First-principles data

When a neutral Li interstitial defect (Li$_{i}$) in pyrite-type magnesium peroxide (in the magnesium-rich limit, using a cell of 24 atoms) is calculated with DFT-LDA, the E$_{f}$ is 1.54 eV.

We ran DFT (PBEsol) on the (100) surface of InScO3 [C2/m] (5.7 Å film) and found that its surface energy is 0.98 J m-2.

When the (11-20) surface of delafossite PdCoO2 [R-3m] (7.0 Å film) is calculated with r2SCAN meta-GGA (remark: doubtful: it includes the strain energy of another functional's geometry), the surface energy is 1.85 J m-2.

When w-boron nitride (10-10) [P6$_{3}$mc] (film 4.4 angstroms in thickness) is calculated with GLLB-SC, the theoretical band gap E$_{g}$ is 7.46 eV. As measured, bulk BN (hexagonal, P63/mmc) has a band gap of 5.8 eV (298 K).

When Cl$_{6}$KRbSr$_{2}$ [Cmmm] is calculated with PET-MAD-S 1.6 (machine-learned potential), the formation energy from the elements is -2.59 eV atom⁻¹.

We ran r2SCAN meta-GGA on HfPtSi (010) [Pnma] (film 5.9 angstroms in thickness) and found that its surface energy is 2.41 J m-2.

When a neutral Se vacancy (site 6 of 6) in WZr3S2Se6 [P3m1] (36-atom cell) is calculated with rVV10, the average displacement of first-nearest-neighbor atoms away from the defect site is 0.311 Å and the largest atomic shift in the host crystal is 1.530 Å.

We ran DFT (PBE) on a substitutional Cl impurity at the S site (Cl$_{S}$) (site 1 of 4) in Be$_{3}$Cd$_{2}$S$_{4}$Te [Cm] (1-in-12 replacement) and found that its substitution energy is 1.39 eV.

When Sb substituting for Ge in SnGeS4 [I41/a] (1 in 10) is calculated with revPBE+D3(BJ) (remark: doubtful), the net spin magnetisation per cell is 0.915 μ_B.

We ran HSE06@PBE on yttrium tantalate (YTaO$_{4}$) [I-4m2] and found that its theoretical band gap E$_{g}$ is 4.33 eV. When YTaO4 (phase not stated) is measured, the optical gap is 5.0 eV (luminescence excitation spectrum).

When a substitutional Au impurity at the Cu site (Au$_{Cu}$) (site 4 of 4) in Cu$_{9}$NiPt$_{2}$ [P4/mmm] (doped with 11.1% gold) is calculated with DFT (PBEsol) (remark: doubtful), the density of electronic states g(E) within roughly 0.4 eV on either side of the Fermi level is 0.476 states/eV per atom.

We ran DFT (PBEsol) on CuFeNi [P3m1] and found that its mean atomic volume is 10.9 Å^3/atom.

When a substitutional Ni impurity at the Ir site (Ni$_{Ir}$) in A15 IrTi$_{3}$ (1-in-8 replacement) is calculated with DFT (PBEsol) (remark: doubtful: it includes the strain energy of another functional's geometry), the substitution energy is 1.58 eV.

We ran DFT-LDA on ZnTe [F-43m] and found that its mean atomic volume is 27.1 Å^3/atom. As measured, it has a volume of 28.22 Å³/atom (diffraction).

We ran DFT-LDA on the (010) surface of brookite TiO2 [Pbca] (13.8 Å film) (remark: doubtful: it includes the strain energy of another functional's geometry) and found that its surface energy is 1.28 J m-2. Experimentally, TiO2 (brookite, Pbca) has a mean surface energy of 1 J/m² (calorimetry).

We ran PBE+D3 on Al$_{2}$As$_{5}$GaIn$_{2}$ [Cm] and found that its formation energy from the elements is -0.37 eV atom⁻¹.